Computed values

formula & space group & lab value & method & result \\
\hline
cubic Gd1 La1 Pt4 & F-43m & - & r2SCAN & magnetization M 1.2 Bohr magnetons per atom \\
Sn3PO4F3 & R3 & - & PBE & average electron effective mass 0.88 mₑ \\
zinc-blende AlAs & F-43m & volume 22.67 Å³/atom (diffraction) & PBE+D3 & average volume per atom 23 A^3/atom \\
B2 ScCu & - & a = 3.257 Å (experimental lattice constant quoted from earlier work) & PBE & a 3.259 angstrom; crystal density 5.203 g/cc; mean distance to the closest neighbouring atom 2.823 angstrom \\